First-principles data

TiVO₄ (#119) ((110) in-plane biaxial strain of -2%) was studied in SevenNet-l3i5 (machine-learned potential), where its energy relative to the unstrained cell equals 4.759 meV/atom and its mean in-plane stress, positive in tension equals -3.354 GPa.

Within DFT (PBE), ScIn₂GaO₆ (#146) ((0001) in-plane biaxial strain of -3%) is found to have a strain normal to the (0001) plane of 2.829 %.

α-Si₃N₄ (-2.4% [11-20] uniaxial strain) was studied in GFN1-xTB (tight binding), where its volume equals 11.3 Å³ per atom. In experiments on unstrained Si3N4 (P31c), the volume is 10.49 Å³/atom (diffraction).

Pb₃ZrNb₂O₉ (#6) was studied in DFT (PBE), where its density of states within about 0.4 eV of the Fermi level equals 0.301 states/eV per atom.

SnSrTiZrO₆ (#216) was studied in DFT (PBEsol), where its calculated smallest direct gap equals 2.488 eV.

2H-AlN was studied in DFT (PBE), where its shear modulus (Hill average) equals 121.4 GPa, its Young's modulus (Hill average) equals 301.5 GPa, its elastic constant C11 equals 375.5 GPa, its elastic constant C12 equals 128.1 GPa and its elastic constant C13 equals 97.89 GPa. When AlN (P63mc) is measured, the shear modulus is 131 GPa, the Young's modulus is 345 GPa (298 K), the C11 is 410 GPa, the C12 is 148.5 GPa (single crystal, ultrasonic pulse-echo) and the C13 is 99 GPa (wurtzite, 298 K).

GaAlSeS (#156) ((0001) in-plane biaxial strain of -1.2%) was studied in PBE+D3(BJ), where its lattice constant a equals 3.614 Å, its lattice constant c equals 15.94 Å, its density equals 3.826 g/cm³, its mean distance to the nearest neighbour equals 2.383 Å, its shortest distance from Se to its first shell of neighbours equals 2.422 Å and its longest distance from Se to its first shell of neighbours equals 2.434 Å.

Ba₂TiSnO₆ (#225) was studied in DFT (PBE) (remark: without LO-TO splitting), where its highest zone-center phonon equals 708 cm⁻¹.

cubic perovskite RbCdF₃ was studied in TPSS (remark: doubtful), where its hole mass (harmonic mean over directions) equals 1.037 m_e.

Pt₄GeSi₃ (#6) (-1% [010] uniaxial strain) was studied in DFT (PBE), where its longest distance from Pt to its first shell of neighbours equals 3.052 Å and its mean transverse strain equals 0.391 %.

ZrMoPI (#25) was studied in r2SCAN meta-GGA (remark: doubtful: it includes the strain energy of another functional's geometry), where its formation energy equals -0.45 eV per atom.

Cu3VO4 (I-42m) (+3% uniaxial strain along [100]) was studied in MACE-MPA-0 (machine-learned potential), where its energy relative to the unstrained cell equals 1.938 meV/atom and its uniaxial stress, positive in tension equals 1.689 GPa.

Within SevenNet-l3i5 (machine-learned potential), BaSrRu₂O₆ (#38) ((010) in-plane biaxial strain of +1%) is found to have a volume of 13.3 Å³ per atom.

LaBiAl₂O₆ (#123) was studied in LAK, where its calculated band gap equals 3.71 eV.

rutile SnO₂ (#136) was studied in DFT (PBE), where its lowest optical phonon at the zone centre (negative if imaginary) equals 108.8 cm⁻¹.

AgAuRe2O8 (I-4) was studied in DFT (PBEsol), where its formation energy equals -1.12 eV per atom.